Calculated properties

- CsCu3S2 (P-3m1, No. 164), neutral sulfur-site vacancy, supercell of 36 atoms: LC-ωPBE computed largest spacing between adjacent energy levels near the Fermi level 7.146 eV, computed HOMO-LUMO energy gap ΔE_HL 7.146 eV
- Mn2CoAl (F-43m), Hf substituting for Mn (next to 4 Co and 4 Mn), 1 in 16: PET-OMat-S (machine-learned potential) substitutional energy -0.16 eV
- MoVSe2Te2 (Pm, No. 6): r²SCAN (remark: doubtful: it includes the strain energy of another functional's geometry) ΔH_f -0.52 eV atom⁻¹
- BaH2O7Cl2 (C2/c, No. 15), substitutional tellurium impurity at the chlorine site, 1-in-4 replacement: r²SCAN total magnetization of the cell 1 μB, maximum atom-resolved spin moment 0.211 μB
- barium metatantalate (BaTa2O6) (P-31m, No. 162): PBEsol cell volume per atom 15.4 A^3/atom
- Ag2Cu5Al5 (P3m1, No. 156), substitutional gallium impurity at the aluminum site (site 4 of 5), dopant: Ga, 20%: PBEsol+D3(BJ) density of states N(E) averaged over approximately E_F ± 0.4 eV 0.299 states/eV per atom
- Sc3Ru3Ge2Si (P-62m, No. 189): MVS density of states N(E) averaged over approximately E_F ± 0.4 eV 0.291 states/eV per atom
- CdHgO2 (11-20) (R-3m, No. 166), film 5.2 angstroms in thickness: TPSS (remark: doubtful: it includes the strain energy of another functional's geometry) specific surface energy 0.42 J m-2
- HfZrSn (P31m), Nb substituting for Hf, 1 in 9: PBEsol substitutional energy 0.42 eV
- Mg6Ag2Ga (P-3m1, No. 164), neutral silver-site vacancy, supercell of 36 atoms: r²SCAN density of states N(E) averaged over approximately E_F ± 0.4 eV 0.288 states/eV per atom
- InAu2Sb (100) (Pmmn, No. 59), film 8.8 angstroms in thickness: LDA (remark: doubtful: it includes the strain energy of another functional's geometry) specific surface energy 0.98 J m-2
- KSb4F13 (I-4), neutral F vacancy (site 3 of 4), 36-atom cell, from the pure elements: PBEsol E_f 4.63 eV
- Sc2PAs (P4/mmm, No. 123), neutral antisite arsenic on the phosphorus sublattice, 32-atom cell, μ_i = μ_i(pure element): r²SCAN E_f 0.15 eV
- Ti2CuAl (P3m1), neutral Al vacancy (next to 6 Al, 3 Cu and 3 Ti), 32-atom cell, from the pure elements: r²SCAN E_f 2.36 eV
- strontium tin oxide (SrSnO3) (Imma, No. 74), substitutional germanium impurity at the tin site, 1-in-6 replacement: AM05 (remark: doubtful: it includes the strain energy of another functional's geometry) substitutional energy 0.43 eV
- Pt7Ge (Fm-3m, No. 225), neutral antisite germanium on the platinum sublattice (next to 12 Pt), supercell of 32 atoms: r²SCAN average outward movement of the atoms coordinating the defect site -0.029 angstrom, maximum host-atom displacement Δr_max 0.029 angstrom
- Ti3Ru8Al5 (I4mm, No. 107), neutral aluminum-site vacancy (site 5 of 5), 32-atom cell, μ_i = μ_i(pure element): optPBE-vdW (remark: doubtful: it includes the strain energy of another functional's geometry) E_f 3.93 eV
- YSbS3 (010) (P21/m, No. 11), film 12.2 angstroms in thickness: BLYP (remark: doubtful: it includes the strain energy of another functional's geometry) specific surface energy 0.18 J m-2
- ScNiPt3Au (R3m, No. 160): PBEsol ΔH_f -0.58 eV atom⁻¹
- Zr5Rh4Cu (P4/mmm), (110) surface, 7.0 Å film: PBEsol specific surface energy 1.69 J m-2
- BaMgAu2Zn2 (P-3m1, No. 164): PBEsol cell volume per atom 21.9 A^3/atom
- Hf3Ta4NbC8 (P2/m, No. 10), substitutional scandium impurity at the tantalum site (site 1 of 3), 1-in-8 replacement: r²SCAN substitutional energy -0.53 eV
- Cd3Zn2S2Te3 (Imm2, No. 44): PBEsol m_e* 0.08 mₑ
- distrontium stannate (Sr2SnO4) (Cmce, No. 64), substitutional bismuth impurity at the tin site, 1-in-4 replacement: r²SCAN computed largest spacing between adjacent energy levels near the Fermi level 2.131 eV, computed HOMO-LUMO energy gap ΔE_HL 0.316 eV [experimental value: undoped Sr2SnO4 (Cmce): optical gap = 4.6 eV (roughly, at an unstated temperature, by optical absorption)]
- Ti3C2O (C2/m), neutral Ti vacancy (site 2 of 2), 36-atom cell: r²SCAN+D3(BJ) density of states N(E) averaged over approximately E_F ± 0.4 eV 0.282 states/eV per atom
- BeHg3S4 (P-43m, No. 215): PBEsol cell volume per atom 21.9 A^3/atom
- K3ScH5F (P1, No. 1): HSE06 cell volume per atom 18.2 A^3/atom
- TiW (010) (Cmme, No. 67), film 9.1 angstroms in thickness: LDA density of states N(E) averaged over approximately E_F ± 0.2 eV 1.466 states/eV per atom
- CaYPt4In2 (P-6m2), (11-20) surface, 9.1 Å film: HSE12 (remark: doubtful: it includes the strain energy of another functional's geometry) specific surface energy 1.19 J m-2
- Mo2V2S3Te5 (P3m1, No. 156), neutral tellurium-site vacancy (site 5 of 5), supercell of 36 atoms: r²SCAN density of states N(E) averaged over approximately E_F ± 0.4 eV 0.221 states/eV per atom, spin polarisation of the electronic states near the Fermi level 17.57 %, total magnetization of the cell 7.992 μB, maximum atom-resolved spin moment 1.708 μB
- MgAu5Cu4 (101) (P4/mmm, No. 123), film 12.4 angstroms in thickness: r²SCAN mean nearest-neighbor separation 2.632 angstrom, slab thickness between the outermost nuclei 11.61 angstrom, minimum distance between any two atoms 2.541 angstrom
- ScNbRuRh (F-43m, No. 216): HSE06 density of states N(E) averaged over approximately E_F ± 0.4 eV 0.670 states/eV per atom